DFT results

DFT-LDA predicts that BaAu<sub>3</sub>Ag<sub>2</sub> (P6/mmm) (remark: doubtful: it includes the strain energy of another functional's geometry) has a ΔH<sub>f</sub> of -0.33 eV/atom.

HSE predicts that RhTeS<sub>2</sub> (C2/m) (+2.4% biaxial strain in the (001) plane) has a calculated electronic band gap of 0.00 eV.

r²SCAN gives CsKNa2Se2 (P4mm) a cell volume per atom of 31.6 A^3/atom.

HSE gives NaLa<sub>2</sub>TlTe<sub>4</sub> (P2/m) a calculated electronic band gap of 1.55 eV.

GGA-PBEsol gives MoP (P-6m2) (+2.4% uniaxial strain along [1-100], other dimensions held) a calculated electronic band gap of 0.00 eV. In experiments on unstrained MoP (P-6m2), the band gap is 0 eV (a metal, no gap).

rVV10 predicts that Ar (Pm-3n) (remark: doubtful: two programs disagree under rVV10) has a cell volume per atom of 36.8 A^3/atom.

r²SCAN predicts that rhombohedral YLi₂RbCl₆ (No. 148) (at 6 GPa) has a unit-cell parameter a of 6.210 Å, a lattice constant c of 21.12 Å, a crystallographic density D<sub>x</sub> of 2.832 g/cc, an average nearest-neighbor distance ⟨d<sub>NN</sub>⟩ of 2.490 Å, a minimum first-shell coordination distance d<sub>min</sub> of Rb of 2.982 Å and a first-shell Rb bond distance (max.) of 2.982 Å.

DFT-LDA gives Sn<sub>2</sub>TaSe<sub>4</sub>Te<sub>2</sub> (C2/m) (-0.5% biaxial strain in the (001) plane) a N(E) within ~0.2 eV of E<sub>F</sub> of 0.428 states/eV per atom, a strain energy of 0.236 meV atom⁻¹ and an average in-plane normal stress (+ tensile, − compressive) of -0.306 GPa.

GGA-PBEsol predicts that Hg<sub>4</sub>Cu<sub>4</sub>As<sub>3</sub>P (I4mm) has a crystallographic density D<sub>x</sub> of 10.29 g/cc, an average nearest-neighbor distance ⟨d<sub>NN</sub>⟩ of 2.508 Å, a unit-cell parameter a of 5.952 Å, a lattice constant c of 11.95 Å and an average of the 9 shortest interatomic distances from the Hg site of 2.927 Å.

MACE-MPA-0 (machine-learned potential) gives LaEr<sub>2</sub>Al (P4/mmm) a ΔH<sub>f</sub> of -0.20 eV/atom.

r²SCAN+SOC gives YPb<sub>2</sub> (Cmcm) a N(E) within ~0.2 eV of E<sub>F</sub> of 0.519 states/eV per atom.

r²SCAN gives GaAl2PAs2 (I-4m2) (+1% uniaxial strain along [001]) (remark: without LO-TO splitting) an ω<sub>max</sub>(Γ) of 423 cm⁻¹.